compound; space group; system; theory; calculated Eg [eV]; experiment
YKO2; R-3m, no. 166; -; PBEsol; 3.97; -
YKS2; R-3m, no. 166; +0.75% equibiaxial strain in (0001); HSE06@PBE; 3.41; YKS2 (R-3m): optical gap = 4.01 eV (at room temperature, from photoluminescence excitation spectra, on an Eu-doped single crystal)
CuPdAuIn; P3m1, no. 156; -; PBEsol; 0.00; -
T2-Al2MgC2; P-3m1, no. 164; -1% uniaxial deformation along [11-20]; PBEsol; 1.64; -
cubic BAs; F-43m, no. 216; -0.8% equibiaxial strain in (111); PBE0; 2.50; unstrained BAs (zincblende, F-43m): band gap = 1.82 eV
zinc-blende GaAs; F-43m, no. 216; -; LAK; 1.02; band gap = 1.43 eV (zincblende)
beta-Li3N; -; -; B3LYP; 3.02; Li3N (P6/mmm): band gap = 2.2 eV (300 K)
cooperite (PtS); -; +1.5% uniaxial deformation along [001]; HSE06@PBE; 1.46; unstrained PtS (tetragonal, B17, P42/mmc): optical gap = 0.8 eV (polycrystal)
Ca2PI; R-3m, no. 166; -; HSE06@PBE; 2.43; -
In2BP3; I-4m2, no. 119; -; SCAN; 0.50; -
Cs2AgYBr6; Fm-3m; -; PBE; 3.20; -
GeSi2; I-4m2, no. 119; -; HSE03; 0.95; -
w-BN; P63mc; +1.5% shear strain between [11-20] and [0001]; PBEsol; 4.93; unstrained BN (hexagonal, P63/mmc): band gap = 6.4 eV (approximate)
CuAu-ordered AlGaAs2; P-4m2; -; revPBE; 1.31; -
AlSb; F-43m; -; r2SCAN; 1.51; band gap = 1.58 eV (indirect)
antifluorite Li2Se; -; -2% uniaxial deformation along [111]; GW (G0W0@PBE); 4.32; -
rock-salt SrS; -; +3.6% (001) biaxial strain, out-of-plane dimension fixed; PBE; 2.51; unstrained SrS (Fm-3m): band gap = 4.1 eV (298 K)
wurtzite ZnTe; P63mc, no. 186; -; LDA; 1.12; ZnTe (P63mc): band gap = 2.3 eV (nanostructure, micro-photoluminescence of single nanowires at room temperature)
SiGe; P-6m2, no. 187; +3.6% (0001) biaxial strain, out-of-plane dimension fixed; PBE0; 1.21; Si0.5Ge0.5 (alloy, amorphous): optical gap = 1.45 eV (film, hydrogenated a-Si,Ge:H, about 50 at.% Ge, glow discharge, Tauc plot)
GaAl2As3; P3m1; -; HSE06@PBE; 1.89; -
antifluorite K2Se; -; -; GW (G0W0@PBEsol); 3.78; -
AlInN2; R-3m, no. 166; shear strain of +3.38% between the [1-100] and [0001] directions; PBEsol; 1.74; Al0.5In0.5N (alloy, wurtzite, P63mc): optical gap = 2.56 eV (film, sputtered on sapphire, degenerate n-type 10^20-10^21 cm-3, Burstein-Moss shifted)
NaN3; C2/m; -; GW (G0W0@LDA); 7.30; -
marcasite-type RuAs2; -; -2.25% (100) biaxial strain, out-of-plane dimension fixed; HSE06@PBE; 0.76; unstrained RuAs2 (Pnnm): band gap = 0.69 eV (powder, temperature-dependent resistivity)